DFT results

At the r2SCAN+SOC level, Sc substituting for Al (site 2 of 2) in D022 NbAl3 (I4/mmm) (1 in 27) shows a density of states within about 0.4 eV of the Fermi level of 0.199 states/eV per atom. At the HSEsol level, ScNi4As2 (P42/mnm, #136) shows a density of states within about 0.4 eV of the Fermi level of 0.484 states/eV per atom. At the r2SCAN level, UOS (P4/nmm, #129) shows a net magnetic moment of 0.66 μB per atom. At the LDA level, the (101) SrMnSb2 surface (P4/nmm, #129) (4.1 Å film) (remark: not the ground state; doubtful: it includes the strain energy of another functional's geometry) shows a surface energy of 0.81 J/m². According to r2SCAN, Pt-site Ag in Rh7Pt (Fm-3m, #225) (1 in 4) has a substitution energy of 1.27 eV. According to SevenNet-l3i5+D3(BJ) (machine-learned potential), S-site Cl in WMoSSe3 (Pmm2, #25) (1 in 8) has a substitution energy of 0.29 eV. At the MACE-MPA-0 (machine-learned potential) level, the (110) surface of AgCu5 (P4/mmm) (5.6 Å film) shows a surface energy of 1.18 J/m². According to LDA, Al-site Cd (next to 6 Al, 6 Cu and 2 Ni) in Ir2NiCu2Al5 (Amm2, #38) (1 in 20) has a density of states within about 0.4 eV of the Fermi level of 0.279 states/eV per atom. In the lab, undoped Cu2HgSnS4 (I-42m) shows an optical gap of 0.9 eV (at an unstated temperature). At the HSE06 level, Sn-site Se in velikite (Cu2HgSnS4) (1 in 5) shows a theoretical widest gap near the Fermi level of 1.091 eV and a theoretical gap between filled and empty levels of 1.091 eV. At the PBEsol level, the (0001) V3C2 surface (R-3c, #167) (6.8 Å film) shows a work function of 5.25 eV. Experiment gives Cu2ZnSiTe4 (I-42m) a band gap of 1.47 eV (tetragonal). At the HISS level, stannite Cu2ZnSiTe4 (I-42m, #121) shows a theoretical widest gap near the Fermi level of 1.509 eV and a theoretical gap between filled and empty levels of 1.509 eV. At the r2SCAN level, a neutral Fe-on-Ir antisite in Hf2FeIr (P4/mmm) (32-atom cell, from the pure elements) shows a formation energy of 1.73 eV. According to r2SCAN, the (11-20) Nb2W3Mo4 surface (P-3m1, #164) (6.7 Å film) has a work function of 4.72 eV. According to BEEF-vdW, the (110) surface of Co5GeSi4 (P4/m) (9.1 Å film) has a density of states within about 0.2 eV of the Fermi level of 0.555 states/eV per atom. At the MGGAC level, Hf substituting for Ta in TaNb3W3Mo (R3m) (1 in 4) shows a density of states within about 0.4 eV of the Fermi level of 0.773 states/eV per atom. According to HSE06, the (010) Sc2Te3 surface (Immm, #71) (14.4 Å film) has a surface energy of 0.28 J/m².